Simulation summary

At the vdW-DF-C09 level, SnMoS<sub>4</sub> (tin molybdenum sulfide) (No. 187) (remark: without LO-TO splitting) shows a highest optical phonon frequency at Γ of 421 cm⁻¹.

At the PET-OMat-S (machine-learned potential) level, Sc2Ru3Fe3C2 (P-4m2) (remark: without LO-TO splitting) shows a highest optical phonon frequency at Γ of 690 cm⁻¹.

According to DFT-PBE, rock-salt HfC (No. 225) (remark: without LO-TO splitting) has a highest optical phonon frequency at Γ of 433 cm⁻¹.

According to PBE+D3, inverse perovskite La<sub>3</sub>InN (at 1 GPa) (remark: without LO-TO splitting) has a highest optical phonon frequency at Γ of 315 cm⁻¹.

According to DFT-PBEsol, rock-salt LaSe (Fm-3m) (remark: without LO-TO splitting) has a highest optical phonon frequency at Γ of 188 cm⁻¹.

At the DFT-PBE level, rutile HfO<sub>2</sub> (remark: without LO-TO splitting) shows a highest optical phonon frequency at Γ of 768 cm⁻¹. In experiments on HfO2 (P21/c), the highest zone-centre phonon is 773 cm⁻¹ (Raman scattering).

According to DFT-PBEsol, Mg3Sb2 (P-3m1) (+1.6% uniaxial strain along [0001], other dimensions held) (remark: without LO-TO splitting) has a highest optical phonon frequency at Γ of 242 cm⁻¹.

According to MACE-MPA-0 (machine-learned potential), SrAg4BaO4 (C2) (remark: without LO-TO splitting) has a highest optical phonon frequency at Γ of 493 cm⁻¹.

At the revPBE+D3(BJ) level, InAlAsSb (No. 6) (remark: without LO-TO splitting) shows a highest optical phonon frequency at Γ of 348 cm⁻¹.

At the SevenNet-l3i5 (machine-learned potential) level, Li3Ag3F5Br (P3m1) (remark: without LO-TO splitting) shows a highest optical phonon frequency at Γ of 489 cm⁻¹.

At the SevenNet-l3i5 (machine-learned potential) level, Pt6HgSn (R-3m) (remark: without LO-TO splitting) shows a highest optical phonon frequency at Γ of 174 cm⁻¹.

At the SevenNet-0 (machine-learned potential) level, Sr<sub>2</sub>ZrNbO<sub>6</sub> (strontium zirconium niobium oxide) (No. 123) (remark: without LO-TO splitting) shows a highest optical phonon frequency at Γ of 670 cm⁻¹.

At the SevenNet-0 (machine-learned potential) level, Pt<sub>2</sub>NiCu intermetallic (No. 187) (remark: without LO-TO splitting) shows a highest optical phonon frequency at Γ of 234 cm⁻¹.

According to PET-OMAD-S (machine-learned potential), WNbSi<sub>4</sub> (tungsten niobium silicide) (No. 67) (remark: without LO-TO splitting) has a highest optical phonon frequency at Γ of 386 cm⁻¹.

At the PET-MAD-S 1.6 (machine-learned potential) level, B2 AuMg (Pm-3m) (remark: without LO-TO splitting) shows a highest optical phonon frequency at Γ of 197 cm⁻¹.

According to PET-OMAD-S+D3(BJ) (machine-learned potential), YGa<sub>2</sub>AlN<sub>4</sub> (yttrium gallium aluminum nitride) (No. 6) (remark: without LO-TO splitting) has a highest optical phonon frequency at Γ of 801 cm⁻¹.

At the PET-MAD-S 1.6 (machine-learned potential) level, TaSbO<sub>5</sub> (No. 26) (remark: without LO-TO splitting) shows a highest optical phonon frequency at Γ of 976 cm⁻¹.

At the DFT-PBE level, Al<sub>5</sub>GaP<sub>6</sub> (aluminum gallium phosphide) (No. 157) (-0.8% biaxial strain in the (0001) plane) (remark: without LO-TO splitting) shows a highest optical phonon frequency at Γ of 436 cm⁻¹.

According to DFT-PBEsol, InGa<sub>2</sub>Al<sub>3</sub>As<sub>6</sub> (indium gallium aluminum arsenide) (No. 6) (remark: without LO-TO splitting) has a highest optical phonon frequency at Γ of 363 cm⁻¹.

According to DFT-r2SCAN, Ag<sub>3</sub>In intermetallic (No. 164) (-1.2% biaxial strain in the (0001) plane) (remark: without LO-TO splitting) has a highest optical phonon frequency at Γ of 160 cm⁻¹.

At the DFT-PBEsol level, Na<sub>2</sub>AgI<sub>3</sub> (sodium silver iodide) (No. 164) (+1.6% biaxial strain in the (0001) plane, other dimensions held) (remark: without LO-TO splitting) shows a highest optical phonon frequency at Γ of 175 cm⁻¹.

According to PBE+D3(BJ), Hg<sub>3</sub>S<sub>2</sub>Se (No. 5) (remark: without LO-TO splitting) has a highest optical phonon frequency at Γ of 323 cm⁻¹.

According to DFT (LDA), CdI2-type PtSe<sub>2</sub> (remark: without LO-TO splitting) has a highest optical phonon frequency at Γ of 218 cm⁻¹.

At the DFT (LDA) level, an ultrathin sheet of GeSb<sub>2</sub>Se<sub>4</sub> (remark: without LO-TO splitting) shows a highest optical phonon frequency at Γ of 222 cm⁻¹.

At the DFT-PBE level, Ni<sub>2</sub>ZnGe (nickel zinc germanide) (No. 225) (at 1.5 GPa) (remark: without LO-TO splitting) shows a highest optical phonon frequency at Γ of 209 cm⁻¹.

According to PET-MAD-S 1.6 (machine-learned potential), ThZn<sub>2</sub> intermetallic (No. 191) (remark: without LO-TO splitting) has a highest optical phonon frequency at Γ of 171 cm⁻¹.

At the PET-MAD-S 1.6 (machine-learned potential) level, PbGe2 (P-6m2) (remark: without LO-TO splitting) shows a highest optical phonon frequency at Γ of 250 cm⁻¹.

According to PET-OMat-S (machine-learned potential), half-Heusler HfNiSn (F-43m) (remark: without LO-TO splitting) has a highest optical phonon frequency at Γ of 221 cm⁻¹.

At the SevenNet-0 (machine-learned potential) level, Al2GaInO6 (Cm, No. 8) ((010) biaxial strain, ε = -2%) (remark: without LO-TO splitting) shows a highest optical phonon frequency at Γ of 792 cm⁻¹.

According to PET-OMAD-S (machine-learned potential), an ultrathin sheet of BiGeSbTe4 (biaxial in-plane strain ε = +1%) (remark: without LO-TO splitting) has a highest optical phonon frequency at Γ of 172 cm⁻¹.

At the CHGNet 0.3.0 (machine-learned potential) level, SrCaRu<sub>2</sub>O<sub>6</sub> (strontium calcium ruthenium oxide) (No. 123) (remark: without LO-TO splitting) shows a highest optical phonon frequency at Γ of 709 cm⁻¹.

At the SevenNet-0 (machine-learned potential) level, Co<sub>5</sub>Cu intermetallic (No. 187) (remark: without LO-TO splitting) shows a highest optical phonon frequency at Γ of 295 cm⁻¹.